Calculated properties

## Rb2MnF6 in Fm-3m
PBE results
highest spin magnetic moment among all atomic sites: 2.831 Bohr magnetons

## Sn$_{3}$NiBa$_{5}$O$_{12}$ in #157
PBE+U results
highest spin magnetic moment among all atomic sites: 1.710 Bohr magnetons

## TaFePb$_{2}$O$_{6}$ in #123
HSE06 results
remark: not the ground state
highest spin magnetic moment among all atomic sites: 4.262 Bohr magnetons
experiment: TaFePb2O6 (alloy, R3m): ordered moment = 3.08 μB (for Fe, 10 K, neutron powder diffraction)

## ZnFeO$_{2}$ in #12
r²SCAN results
remark: not the ground state
highest spin magnetic moment among all atomic sites: 3.614 Bohr magnetons

## CoFeLa$_{2}$O$_{6}$ in #2, +4.5% [100] uniaxial strain
PBEsol results
highest spin magnetic moment among all atomic sites: 3.545 Bohr magnetons
elastic strain energy: 14.97 meV/atom
axial stress under uniaxial loading (tensile positive): 9.561 GPa

## RuNiLa$_{2}$O$_{6}$ in #14
PBE+U results
highest spin magnetic moment among all atomic sites: 1.750 Bohr magnetons

## cubic SrRuO3 in Pm-3m
HSEsol results
highest spin magnetic moment among all atomic sites: 1.537 Bohr magnetons
experiment: SrRuO3 (Pnma): ordered moment = 1.4 μB (for Ru, neutron powder diffraction)

## SnGeRhVTe$_{6}$, two-dimensional (2D) nanosheet, in-plane ε$_{xx}$ = ε$_{yy}$ = +1.2%
PBEsol+U results
highest spin magnetic moment among all atomic sites: 2.138 Bohr magnetons

## Ni$_{2}$CsF$_{5}$ in #74
r²SCAN results
highest spin magnetic moment among all atomic sites: 1.750 Bohr magnetons

## Hf2ZrVO8 in Cmmm, -3.6% biaxial strain in the (001) plane
PBEsol+U results
highest spin magnetic moment among all atomic sites: 0.976 Bohr magnetons

## Ni$_{6}$Pt in #166, (11$\bar{2}$0)-layered antiferromagnetic order
PBE results
highest spin magnetic moment among all atomic sites: 0.213 Bohr magnetons
total energy relative to the FM-initialised calculation: 61.28 meV per Ni atom

## CoCdF$_{4}$ in #65
mBJ results
highest spin magnetic moment among all atomic sites: 2.858 Bohr magnetons

## V$_{2}$NiCdO$_{6}$ in #1
PBE+U results
highest spin magnetic moment among all atomic sites: 1.800 Bohr magnetons

## Gd$_{2}$O$_{3}$ in #164, with the lattice vectors of La$_{2}$O$_{3}$
WC results
highest spin magnetic moment among all atomic sites: 6.906 Bohr magnetons

## Fe$_{2}$SeS in #187, with the lattice vectors of Ti$_{2}$SeS
HSE03 results
highest spin magnetic moment among all atomic sites: 3.493 Bohr magnetons

## MoMnMg$_{2}$O$_{6}$ in #14
r²SCAN results
highest spin magnetic moment among all atomic sites: 4.410 Bohr magnetons

## PbMn$_{6}$GeC$_{2}$ in #123
PBE results
highest spin magnetic moment among all atomic sites: 2.085 Bohr magnetons

## CsCrP2Te7 in C2, -2% uniaxial strain along [100]
PBE results
highest spin magnetic moment among all atomic sites: 2.840 Bohr magnetons
elastic strain energy: 1.442 meV/atom
axial stress under uniaxial loading (tensile positive): -0.562 GPa

## Sb$_{2}$Sr$_{2}$CdFe$_{2}$O$_{8}$ in #139
optB88-vdW results
highest spin magnetic moment among all atomic sites: 2.349 Bohr magnetons

## FeVSb in #216, with the lattice vectors of NbFeSb
LDA results
highest spin magnetic moment among all atomic sites: 0.000 Bohr magnetons
shear modulus (VRH average): 47.81 GPa
E$_{Hill}$: 127.9 GPa
elastic modulus C$_{11}$: 241.6 GPa
elastic modulus C$_{12}$: 76.79 GPa

## TiHfNi$_{2}$O$_{6}$ in #146, +1.6% (0001) biaxial strain
PBEsol+U results
highest spin magnetic moment among all atomic sites: 1.800 Bohr magnetons

## Ru$_{2}$EuBP in #63
PBE+U results
highest spin magnetic moment among all atomic sites: 6.620 Bohr magnetons

## Fe$_{4}$NiMgO$_{8}$ in #160, -0.8% (0001) biaxial strain
LAK results
remark: not the ground state
highest spin magnetic moment among all atomic sites: 4.179 Bohr magnetons

## Mo$_{2}$FeAgO$_{8}$ in #13
r²SCAN results
highest spin magnetic moment among all atomic sites: 4.100 Bohr magnetons